Compound & Space group & Case & Functional & Volume [Å^3/atom] & experiment \\
\hline
TiPbO3 & P4mm, #99 & - & WC & 12 & volume = 12.68 Å³/atom (298 K, diffraction) \\
Ca3Ru2O7 & I4/mmm & - & MACE-MPA-0 (machine-learned potential) & 13 & - \\
AuSbO2 & P4mm, #99 & - & PBE & 15 & - \\
HfNbFe4 & F-43m & - & PBE & 14 & - \\
Sc4AlN5 & R-3m, #166 & +2% biaxial strain in the (0001) plane & PBE & 11 & - \\
WN & P63/mmc, #194 & - & PBEsol & 10 & WN (P-6m2): volume = 10.23 Å³/atom (diffraction) \\
Ga3In2Sb5 & I-4m2, #119 & - & PBEsol & 31 & - \\
BiCuK2Br6 & Fm-3m, #225 & at 2 GPa & RPBE & 33 & - \\